Calculated properties

## ordered Sc0.5Al0.5N [P-4m2, No. 115]
r2SCANh results
theoretical band gap: 3.2 eV

## AlCu [P6/mmm, No. 191], under uniaxial strain of -2.4% in the [1-100] direction
TM results
theoretical band gap: 0.0 eV
experiment: unstrained AlCu (C2/m): band gap 0 eV (metallic, no gap)

## Ga2BNSb2 [Imm2, No. 44]
DFT-PBEsol results
theoretical band gap: 0.0 eV

## Na3Ca3P2Sb [P-62m, No. 189], cell parameters taken from Na3Sr3P2Sb
DD-RSH-CAM results
theoretical band gap: 1.1 eV

## MgCaPt2Al2 [P-3m1, No. 164]
HSE12s+SOC results
theoretical band gap: 0.0 eV

## Zr2Si [I4/mcm]
WC results
theoretical band gap: 0.0 eV
experiment: band gap 0 eV (tetragonal, metallic, no gap)

## CrAu5 [Cmmm, No. 65], biaxial ε_∥ = -1.5%, (001) plane
HSEsol results
theoretical band gap: 0.0 eV

## Hf2S4Br3Cl [P1]
HSE06+D3 results
theoretical band gap: 2.6 eV

## ScAlSi [P-62m, No. 189]
hybrid DFT (HSE06) results
theoretical band gap: 0.0 eV

## AgCu2Al2 [P3m1, No. 156]
hybrid DFT (HSE06) results
theoretical band gap: 0.0 eV

## FrAgCu2Se2 [C2/m, No. 12]
PBE0 results
theoretical band gap: 3.4 eV

## GaAl4As4Sb [I-4m2, No. 119]
GW (G0W0@HSE06) results
theoretical band gap: 1.8 eV

## Ag2HgGeSe2Te2 [Fmm2, No. 42], under uniaxial strain of -3% in the [100] direction
DFT (r2SCAN) results
theoretical band gap: 0.0 eV

## ScZrAl [P4/nmm, No. 129]
hybrid DFT (HSE06) results
theoretical band gap: 0.0 eV

## Cd2SeTe [I-42d]
r2SCAN+SOC results
theoretical band gap: 0.9 eV

## ordered Mg0.6Zn0.4Se [R-3m, No. 166]
hybrid DFT (HSE06) results
theoretical band gap: 1.4 eV

## KRhSe2 [P-3m1, No. 164]
hybrid DFT (HSE06) results
theoretical band gap: 1.8 eV

## lanthana [R-3c, No. 167]
hybrid DFT (HSE06) results
theoretical band gap: 5.2 eV
experiment: La2O3 (P-3m1): band gap 5.5 eV

## Ta2PtAg3 [R-3m, No. 166]
hybrid DFT (HSE06) results
theoretical band gap: 0.0 eV

## lithium aluminum disulfide [P-3m1, No. 164]
hybrid DFT (HSE06) results
theoretical band gap: 3.7 eV

## Ti6CSb [R-3]
DFT (r2SCAN) results
theoretical band gap: 0.0 eV

## CaMgTl2BrCl5 [P1, No. 1], at a pressure of 3 GPa
hybrid DFT (HSE06) results
theoretical band gap: 4.5 eV

## MgCdTeS [Pm, No. 6], shear strain of +5.4% between the [001] and [010] directions
B1WC results
theoretical band gap: 2.0 eV

## KAg2PS4 [I-42m]
WC results
theoretical band gap: 1.1 eV
experiment: optical gap 2.92 eV (at an unstated temperature, from a Tauc plot)

## Li2MgHgF6 [R3, No. 146]
GW (G0W0@PBEsol) results
theoretical band gap: 6.0 eV

## In2GaAsP2 [Imm2]
r2SCAN0 results
theoretical band gap: 2.2 eV

## InGaAl3As5 [Imm2, No. 44], cell parameters taken from InGaAl3P5
DD-r2SCANH results
theoretical band gap: 2.0 eV

## RhAsS [P213, No. 198]
hybrid DFT (HSE06) results
theoretical band gap: 1.9 eV
experiment: RhAsS (phase not stated): band gap 1.2 eV

## Co4Ni2Al5In [I4/mmm, No. 139]
HISS results
theoretical band gap: 0.0 eV

## Ga3Al3P4Sb2 [Pmm2, No. 25]
hybrid DFT (HSE06) results
theoretical band gap: 1.4 eV

## Ge7S2Se2Te3 [R-3m]
hybrid DFT (HSE06) results
theoretical band gap: 0.4 eV

## NaIrTe2 [P63/mmc, No. 194], biaxial ε_∥ = -0.75%, (0001) plane
MS1 results
theoretical band gap: 0.6 eV